HSE06 hybrid DFT run on In2Al5As7 (indium aluminum arsenide) [Cm, monoclinic], Sn-for-Al substitution (Sn_Al) (site 2 of 5), 1-in-15 replacement finished: calculated max. energy gap near EF = 1.619 eV, calculated E_gap (HOMO-LUMO) = 0.000 eV
HSE06+D3(BJ) run on ordered Hf0.75Ti0.25Se2 [P-3m1, trigonal] finished: calculated max. energy gap near EF = 0.695 eV, calculated E_gap (HOMO-LUMO) = 0.695 eV
B3LYP run on SnZn2GeN4 [Pmn2_1, orthorhombic], P-for-N substitution (P_N) (site 1 of 3), 1-in-16 replacement finished: calculated max. energy gap near EF = 1.598 eV, calculated E_gap (HOMO-LUMO) = 1.598 eV
r2SCAN+rVV10 run on Y6ScGaN8 (yttrium scandium gallium nitride) [R-3m, rhombohedral] finished: calculated max. energy gap near EF = 0.672 eV, calculated E_gap (HOMO-LUMO) = 0.672 eV
DFT (PBEsol) run on Cs2PdTe2 (cesium palladium telluride) [Pbam, orthorhombic], neutral vacancy on the Te sublattice (V_Te), supercell of 30 atoms (remark: doubtful: it relaxed to a cell whose proportions differ from the given one's by over 8%) finished: calculated max. energy gap near EF = 0.415 eV, calculated E_gap (HOMO-LUMO) = 0.415 eV
revPBE0 run on Ruddlesden-Popper ZrBa2O4 [I4/mmm, tetragonal], Sr-for-Zr substitution (Sr_Zr), 1-in-5 replacement finished: calculated max. energy gap near EF = 3.675 eV, calculated E_gap (HOMO-LUMO) = 0.848 eV, total magnetization of the cell = 2 μ_B, largest local spin magnetic moment μ_spin = 0.861 μ_B
HSE06 hybrid DFT run on Zn2CdS2Se [Cm, monoclinic], Hg-for-Cd substitution (Hg_Cd) (next to 4 S), 1-in-6 replacement finished: calculated max. energy gap near EF = 2.226 eV, calculated E_gap (HOMO-LUMO) = 2.226 eV
rSCAN run on Ba2CaS3 (barium calcium sulfide) [P-3m1, trigonal] finished: calculated max. energy gap near EF = 2.487 eV, calculated E_gap (HOMO-LUMO) = 2.487 eV
MS-PBEl run on Ga3PAsSb [Pmn21] finished: calculated max. energy gap near EF = 0.269 eV, calculated E_gap (HOMO-LUMO) = 0.269 eV
BEEF-vdW run on AlGa2B5N8 [Pm, monoclinic] finished: calculated max. energy gap near EF = 3.934 eV, calculated E_gap (HOMO-LUMO) = 3.934 eV
HSE06 hybrid DFT run on ZnSiO3 (zinc metasilicate) [Ibam, orthorhombic], Pb-for-Zn substitution (Pb_Zn), 1-in-8 replacement finished: calculated max. energy gap near EF = 4.832 eV, calculated E_gap (HOMO-LUMO) = 4.832 eV
r2SCAN+rVV10 run on Sr3CoPtO6 (strontium cobalt platinum oxide) [R-3c, rhombohedral], Al-for-Co substitution (Al_Co), 1-in-4 replacement (remark: doubtful: the run may have ended in a false, metastable or unconverged electronic or spin state) finished: calculated max. energy gap near EF = 1.070 eV, calculated E_gap (HOMO-LUMO) = 0.000 eV
HSE06 hybrid DFT run on ordered CsCl0.75Br0.25 [Cmmm, orthorhombic] finished: calculated max. energy gap near EF = 5.741 eV, calculated E_gap (HOMO-LUMO) = 5.741 eV
HSE06 hybrid DFT run on HfNH [F-43m, cubic], As-for-N substitution (As_N), 7.69% As doping finished: calculated max. energy gap near EF = 2.353 eV, calculated E_gap (HOMO-LUMO) = 2.353 eV
r2SCAN+D3(BJ) run on TiHf2GeO8 [P2/m, monoclinic] finished: calculated max. energy gap near EF = 2.611 eV, calculated E_gap (HOMO-LUMO) = 2.611 eV
OFR2 run on HgZn2Se3 (mercury zinc selenide) [Cc, monoclinic], Au-for-Hg substitution (Au_Hg), 1-in-6 replacement finished: calculated max. energy gap near EF = 0.403 eV, calculated E_gap (HOMO-LUMO) = 0.000 eV
HSE06 hybrid DFT run on ordered Hg0.5Zn0.5Te [Pmn2_1, orthorhombic] finished: calculated max. energy gap near EF = 0.874 eV, calculated E_gap (HOMO-LUMO) = 0.874 eV
DFT (PBEsol) run on Pb4Hf3TiO12 [Pm] finished: calculated max. energy gap near EF = 2.754 eV, calculated E_gap (HOMO-LUMO) = 2.754 eV
DSH run on Pt5Ti5Ge3Si2 [Imm2, orthorhombic], neutral vacancy on the Pt sublattice (V_Pt) (site 2 of 3), supercell of 30 atoms finished: calculated max. energy gap near EF = 0.679 eV, calculated E_gap (HOMO-LUMO) = 0.679 eV
LDA (VWN) run on InGaZnO4 (IGZO) [R3m, rhombohedral] finished: calculated max. energy gap near EF = 1.224 eV, calculated E_gap (HOMO-LUMO) = 1.224 eV [experiment: InGaZnO4 (R-3m): band gap = 3.27 eV (powder, optical gap)]
HSE06 hybrid DFT run on In6GaP7 [Imm2], Si substituting for In (site 3 of 3), 1 in 12 finished: calculated max. energy gap near EF = 1.375 eV, calculated E_gap (HOMO-LUMO) = 0.000 eV
HSE06 hybrid DFT run on YScInN3 (yttrium scandium indium nitride) [Pmmn, orthorhombic], Sn-for-In substitution (Sn_In), 1-in-8 replacement finished: calculated max. energy gap near EF = 2.166 eV, calculated E_gap (HOMO-LUMO) = 0.000 eV
HSE06 hybrid DFT run on ordered Cd0.75Zn0.25Se [P-43m, cubic], neutral vacancy on the Se sublattice (V_Se), supercell of 32 atoms finished: calculated max. energy gap near EF = 2.284 eV, calculated E_gap (HOMO-LUMO) = 2.284 eV
HSE06 hybrid DFT run on AlGa5P5As [P3m1, trigonal], neutral antisite As on the Ga sublattice (As_Ga) (site 3 of 5), supercell of 48 atoms finished: calculated max. energy gap near EF = 0.497 eV, calculated E_gap (HOMO-LUMO) = 0.497 eV